La₆Fe₉Al₄As (lanthanum iron aluminum arsenide) [#140] / r2SCAN (remark: the magnetic order is undecided) / largest atomic moment: 2.75 μB / magnetisation: 0.00 T / size of the spin polarisation at Fermi level: 0.00 % / lead of parallel spins over the best other order: -2 meV per magnetic atom
TaGdNaKO₅ [#129] / r2SCAN (remark: the magnetic order is undecided) / largest atomic moment: 6.90 μB / magnetisation: 0.62 T / lead of parallel spins over the best other order: 0.0 meV per magnetic atom
Co-Pt compound CoPt₃ [#221] / r2SCAN+rVV10 / largest atomic moment: 2.28 μB / magnetisation: 0.62 T / size of the spin polarisation at Fermi level: 9 % / lead of parallel spins over the best other order: 45 meV per magnetic atom; vs experiment: ordered moment = 1.64 μB (Cu3Au type, for Co, atomically ordered), saturation magnetisation = 0.377 T
Y3FeAl3Si2 [P-62m] / r2SCAN / largest atomic moment: 2.17 μB / magnetisation: 0.00 T / size of the spin polarisation at Fermi level: 0.00 % / lead of parallel spins over the best other order: -225 meV per magnetic atom
Ba₂Cr₂Ti₄O₁₃ (barium chromium titanium oxide) [#12] / r2SCAN / largest atomic moment: 2.31 μB / magnetisation: 0.00 T / lead of parallel spins over the best other order: -14 meV per magnetic atom
CrZrO₄ (chromium zirconium oxide) [#88] / r2SCAN+U (remark: the magnetic order is undecided) / largest atomic moment: 1.57 μB / magnetisation: 0.37 T / lead of parallel spins over the best other order: 0.0 meV per magnetic atom
Tm₃CoSi₂ (thulium cobalt silicide) [#62] / r2SCAN (remark: 4f moments left out) / largest atomic moment: 0.69 μB / magnetisation: 0.02 T / size of the spin polarisation at Fermi level: 46 % / lead of parallel spins over the best other order: 10 meV per magnetic atom
Ca₃FeRhO₆ (calcium iron rhodium oxide) [#167] / r2SCAN / largest atomic moment: 3.84 μB / magnetisation: 0.00 T / lead of parallel spins over the best other order: -2 meV per magnetic atom
CaPaF₆ (calcium protactinium fluoride) [#150] / r2SCAN (remark: the magnetic order is undecided) / largest atomic moment: 0.79 μB / magnetisation: 0.11 T / lead of parallel spins over the best other order: 0.0 meV per magnetic atom
MgTiVP₃O₁₂ [#161] / r2SCAN+U (remark: the magnetic order is undecided) / largest atomic moment: 1.49 μB / magnetisation: 0.11 T / lead of parallel spins over the best other order: 0.0 meV per magnetic atom
Ra₄Ir₂O₉ (radium iridium oxide) [#164] / r2SCAN (remark: the magnetic order is undecided) / largest atomic moment: 0.80 μB / magnetisation: 0.19 T / lead of parallel spins over the best other order: 1 meV per magnetic atom
Sc-Fe-Al compound Sc₄FeAl₃ [#229] / r2SCAN / largest atomic moment: 2.23 μB / magnetisation: 0.04 T / size of the spin polarisation at Fermi level: 50 % / lead of parallel spins over the best other order: 23 meV per magnetic atom
cubic SrVO3 [Pm-3m] / r2SCAN / largest atomic moment: 0.82 μB / magnetisation: 0.21 T / size of the spin polarisation at Fermi level: 99 % / lead of parallel spins over the best other order: 4 meV per magnetic atom
C14 Fe₂Ti / r2SCAN / largest atomic moment: 2.56 μB / magnetisation: 1.00 T / size of the spin polarisation at Fermi level: 11 %; vs experiment: ordered moment = 1.4 μB (for Fe, the largest, on the 6h site, at 4 K)
YCoGe (yttrium cobalt germanide) [#62] / r2SCAN / largest atomic moment: 1.35 μB / magnetisation: 0.00 T / size of the spin polarisation at Fermi level: 0.00 % / lead of parallel spins over the best other order: -67 meV per magnetic atom
MgFeAl5 [P4/mmm] / r2SCAN / largest atomic moment: 1.52 μB / magnetisation: 0.00 T / size of the spin polarisation at Fermi level: 0.00 % / lead of parallel spins over the best other order: -60 meV per magnetic atom
Sc6Al2N [Fm-3m] / r2SCAN (remark: the magnetic order is undecided) / largest atomic moment: 0.06 μB / magnetisation: 0.06 T / size of the spin polarisation at Fermi level: 2 % / lead of parallel spins over the best other order: 1 meV per magnetic atom
Cr₂VTe₄ (chromium vanadium telluride) [#12] / r2SCAN+rVV10 / largest atomic moment: 3.31 μB / magnetisation: 0.61 T / size of the spin polarisation at Fermi level: 98 % / lead of parallel spins over the best other order: 12 meV per magnetic atom
VMo₂O₆ (vanadium molybdenum oxide) [#136] / HSE06 / largest atomic moment: 1.44 μB / magnetisation: 0.00 T / lead of parallel spins over the best other order: -11 meV per magnetic atom
Fe₃Mo₅N₈ (iron molybdenum nitride) [#12] / r2SCAN / largest atomic moment: 3.23 μB / magnetisation: 0.00 T / size of the spin polarisation at Fermi level: 0.00 % / lead of parallel spins over the best other order: -69 meV per magnetic atom
InIrO₄ (indium iridium oxide) [#14] / r2SCAN / largest atomic moment: 0.58 μB / magnetisation: 0.00 T / size of the spin polarisation at Fermi level: 0.00 % / lead of parallel spins over the best other order: -66 meV per magnetic atom
Ti-Nb-Sn compound Ti₂NbSn [#225] / r2SCAN (remark: the magnetic order is undecided) / largest atomic moment: 0.45 μB / magnetisation: 0.00 T / size of the spin polarisation at Fermi level: 0.00 % / lead of parallel spins over the best other order: -1 meV per magnetic atom
CrGaTeO₆ [#102] / r2SCAN+U / largest atomic moment: 2.43 μB / magnetisation: 0.00 T / lead of parallel spins over the best other order: -2 meV per magnetic atom
Mn-Ga compound MnGa₂ [#123] / r2SCAN / largest atomic moment: 2.53 μB / magnetisation: 0.00 T / size of the spin polarisation at Fermi level: 0.00 % / lead of parallel spins over the best other order: -30 meV per magnetic atom
ScV₂O₆ (scandium vanadium oxide) [#8] / r2SCANh (remark: the magnetic order is undecided) / largest atomic moment: 0.69 μB / magnetisation: 0.10 T / lead of parallel spins over the best other order: 0.0 meV per magnetic atom
ScTi₃As₂ (scandium titanium arsenide) [#107] / r2SCAN / largest atomic moment: 0.53 μB / magnetisation: 0.00 T / size of the spin polarisation at Fermi level: 0.00 % / lead of parallel spins over the best other order: -27 meV per magnetic atom
Cu₃P₂O₈ [#2] / r2SCAN+U / largest atomic moment: 0.75 μB / magnetisation: 0.00 T / lead of parallel spins over the best other order: -9.4 meV per magnetic atom; vs experiment: ordered moment = 0.68 μB (for Cu)
MnFeB₂ (manganese iron boride) [#38] / r2SCAN / largest atomic moment: 2.48 μB / magnetisation: 1.55 T / size of the spin polarisation at Fermi level: 18 % / lead of parallel spins over the best other order: 44 meV per magnetic atom; vs experiment: MnFeB2 (alloy, Pnma): saturation moment per atom = 0.6816 μB (magnetometry)
Ca₂Cu₃O₅ (calcium copper oxide) [#65] / r2SCAN+U / largest atomic moment: 0.59 μB / magnetisation: 0.00 T
MoNi8 [I4/mmm] / r2SCAN / largest atomic moment: 0.34 μB / magnetisation: 0.21 T / size of the spin polarisation at Fermi level: 53 % / lead of parallel spins over the best other order: 8 meV per magnetic atom
Y-Bi compound Y₄Bi₃ [#220] / r2SCAN+rVV10 / largest atomic moment: 0.37 μB / magnetisation: 0.17 T / size of the spin polarisation at Fermi level: 31 % / lead of parallel spins over the best other order: 28 meV per magnetic atom
Ti2IrGa3 [P63/mmc] / r2SCAN / largest atomic moment: 0.78 μB / magnetisation: 0.25 T / size of the spin polarisation at Fermi level: 55 % / lead of parallel spins over the best other order: 18 meV per magnetic atom